Crystal; Space group; Case; expt.; Method; Remark; Result
FeIr4In3; P4/mmm; -; -; DFT-LDA; -; cell volume per atom 15 Å³ per atom
Y₂FeCoGe₄; C2; -; -; r2SCAN meta-GGA; -; "minimum first-shell coordination distance d_min of Fe 2.242 Å; d_max from Fe to its first coordination shell 2.372 Å"
Ge₇C; P4̄3m; +1.6% biaxial strain in the (111) plane; -; DFT (PBEsol); -; cell volume per atom 20 Å³ per atom
brownmillerite Sr₂In₂O₅; Ima2; -1% uniaxial strain along [010]; Sr2In2O5 (Ima2): a = 15.84, b = 6.049, c = 5.81 Å (diffraction, on the paper's own axes); HSE06 hybrid DFT; -; "lattice parameter a 15.92 Å; b-axis lattice constant 6.012 Å; cell length c 5.858 Å; crystallographic density D_x 5.743 g/cm3; ⟨d_NN⟩ 2.159 Å; minimum first-shell coordination distance d_min of In 2.022 Å"
La₄BiS₇; P4̄m2; at 4 GPa; -; DFT (PBEsol); -; density of states N(E) averaged over approximately E_F ± 0.4 eV 0.211 states/eV per atom
TiNbSb; P4/nmm; -; -; r2SCAN meta-GGA; -; "lattice parameter a 3.560 Å; cell length c 8.830 Å; crystallographic density D_x 7.792 g/cm3; ⟨d_NN⟩ 2.873 Å"
InAl₃P₃N; Pmm2; -; -; GFN1-xTB (tight binding); -; cell volume per atom 20 Å³ per atom
Kr; Fm3̄m; -; Kr (solid, Fm-3m): band gap 11.7 eV (from Wannier series limit, n=2 and 3 lines, optical exciton series); DD-RSH-CAM; -; computed E_g (direct) 12.54 eV
Co5Ni2Si2Ge2; P3m1; -; -; DFT (PBEsol); -; cell volume per atom 11 Å³ per atom
C₄H₁₂CdI₂N₄S₄; Fdd2; -; -; r2SCAN+D3(BJ); doubtful: it includes the strain energy of another functional's geometry; formation energy from the elements -0.3 eV per atom
Ti3Ag3Ir2; R-3m; -; -; r2SCAN meta-GGA; -; "crystallographic density D_x 11.14 g/cm3; ⟨d_NN⟩ 2.813 Å; lattice parameter a 5.655 Å; cell length c 13.75 Å; avg. NN distance at the Ir site (12 neighbors) 2.821 Å"
AuAgPd₂In; R3m; -; -; r2SCAN meta-GGA; -; computed energy gap 0.0 eV
W₂MoCo₃; Pmm2; at 6 GPa; -; MS-B86bl; -; computed energy gap 0.0 eV
La4In5Se13; Pbam; -; -; SevenNet-0 (machine-learned potential); -; K_0 50 GPa
WPd₆Ga; P4/mmm; -2% biaxial strain in the (100) plane; -; MACE-MPA-0 (machine-learned potential); -; cell volume per atom 15 Å³ per atom
Zn6S4SeTe; P3m1; -; -; DFT (PBEsol); -; cell volume per atom 21 Å³ per atom